[PBE] NiCoGeSi [Pmn2_1]: density of states within about 0.2 eV of the Fermi energy = 0.344 states/eV per atom
[PBE+D3] 4H-SiC(10-10) slab [P6_3mc], H-capped slab of thickness 10.7 Å: VBM depth below vacuum = 5.0 eV
[PBE+D3(BJ)] W2S3Se [P-6m2], Ta substituting for W (site 3 of 3), 8.33% Ta: unit cell dimension a = 3.199 Å, cell length c = 24.34 Å, mean dopant–neighbour distance over the 6 closest atoms = 2.446 Å, relative change in volume per atom = 0.042 %
[PBEsol] wurtzite ZnSe [P63mc], under +0.75% of biaxial strain in the (0001) plane: unit cell dimension a = 4.009 Å, cell length c = 6.510 Å [measured: unstrained ZnSe (hexagonal, P63mc): a = 3.996, c = 6.53 Å]
[HSE06@PBE] quartz (SiO2) [P3_221]: computed smallest valence-to-conduction band gap at the same k-point = 7.971 eV [measured: SiO2 (P42/mnm): optical gap 8.75 eV (single crystal, 290 K, optical absorption threshold)]
[PBEsol] Sn2SiGe3(11-20) slab [P3m1], H-capped slab of thickness 8.4 Å: CBM depth below vacuum = 3.6 eV
[PBEsol] FePtNi6 [Fm-3m], Co substituting for Fe, 1 in 4: density of states within about 0.4 eV of the Fermi energy = 1.222 states/eV per atom, DOS spin polarization near E_F = -59.81 %, net μ_spin per cell = 27.57 Bohr magnetons, maximum local spin moment = 2.970 Bohr magnetons
[PET-MAD-S 1.6+D3(BJ) (machine-learned potential)] SnPb3I8 [P2/m]: K_0 = 13 GPa
[HSE06@PBE] chalcopyrite SnCdP2: computed bandgap = 0.9 eV [measured: band gap 1.14 eV]
[LDA] Hf3Se2S3Te, sheet (remark: doubtful): VBM depth below vacuum = 5.9 eV
[PBE] NiCoAs2 [P-3m1]: formation enthalpy = -0.3 eV/atom
[PET-OMat-S (machine-learned potential)] PtRu(11-20) slab [P-6m2], 9.6 Å slab: γ_surf = 2.3 J m⁻²
[PBEsol] TiGeSi(001) slab [C2/c], 6.5 Å slab: density of states within about 0.2 eV of the Fermi energy = 0.954 states/eV per atom
[Stillinger-Weber (force field)] Zn2CdTeSe2 [P3m1]: K_0 = 66 GPa
[PBE] MgCd2Zn3O6 [P3m1], Al substituting for Cd (site 2 of 2), 1 in 6: unit cell dimension a = 3.382 Å, cell length c = 16.34 Å, mean dopant–neighbour distance over the 4 closest atoms = 1.795 Å, relative change in volume per atom = -2.397 %
[PBE+D3(BJ)] SnKCsCl6 [F-43m] (remark: doubtful): direction-averaged hole mass m_h (harmonic mean) = 1.872 mₑ
[r2SCAN] MoTiN2 [P-3m1], neutral Ti vacancy, 36-atom supercell: density of states within about 0.4 eV of the Fermi energy = 0.451 states/eV per atom
[PW91] In3SbBi2 [P3m1]: density of states within about 0.4 eV of the Fermi energy = 0.085 states/eV per atom
[PBE] NbTiO4 [Cmmm]: density of states within about 0.2 eV of the Fermi energy = 0.609 states/eV per atom
[PBE] hexagonal close-packed Re(11-20) slab, 4.1 Å slab: work function = 4.5 eV [measured: work function 5.08 eV (single crystal, (11-20) face, clean surface, field emission)]
[r2SCAN] HCdOCl(11-20) slab [P6_3mc], 5.5 Å slab: γ_surf = 0.5 J m⁻²
[PBEsol] CoMnCaP2 [I-4m2], neutral Co on the Mn site, 25 atoms per supercell, pure elements as reference: ΔE_f = -0.1 eV
[HSE06@PBE] 2H-WSSe, freestanding sheet, 3-layer-thick film (remark: doubtful): VBM depth below vacuum = 5.9 eV
[PBEsol] AuAlAsBr [Cc], Ga substituting for Al, 1 in 8: unit cell dimension a = 9.585 Å, b lattice parameter = 9.157 Å, cell length c = 6.456 Å, mean dopant–neighbour distance over the 5 closest atoms = 2.655 Å, relative change in volume per atom = 0.367 %
[PET-MAD-S 1.6 (machine-learned potential)] zinc-blende GaP [F-43m]: average volume per atom = 20 Å^3/atom [measured: volume 20.24 Å³/atom (diffraction)]
[r2SCAN] Zn4RbAs3 [P4/mmm], Ga incorporated on the Zn sublattice, 25% Ga doping (remark: doubtful: the k-mesh, or the interpolation on it, may be too coarse): cell length c = 9.824 Å
[optB88-vdW] NbWSe2Te2 [P-6m2], Ta substituting for W, 1 in 4 (remark: doubtful): density of states within about 0.4 eV of the Fermi energy = 0.552 states/eV per atom
[PBE] Co2GeSi [C2/m], (100) surface, 5.8 Å film: computed bandgap = 0.0 eV
[PBEsol] D019 Mg0.25Cd0.75(0001) slab [P6_3/mmc], 7.5 Å slab: density of states within about 0.2 eV of the Fermi energy = 0.472 states/eV per atom
[PET-OMat-S (machine-learned potential)] In5PAs4 [R3m], (11-20) surface, 6.4 Å film: γ_surf = 0.5 J m⁻²
[PBEsol] ordered Hg0.25Zn0.75S [Pm], neutral Zn vacancy (site 3 of 3), biaxially strained by +2% in (010) (hexagonal {11-20}), supercell of 32 atoms, referenced to the elemental phases: ΔE_f = 3.8 eV
[SevenNet-0 (machine-learned potential)] ordered SnAs0.5P0.5 [P4/mmm]: mixing energy relative to SnP and SnAs in the Fm-3m structure = 25.63 meV atom⁻¹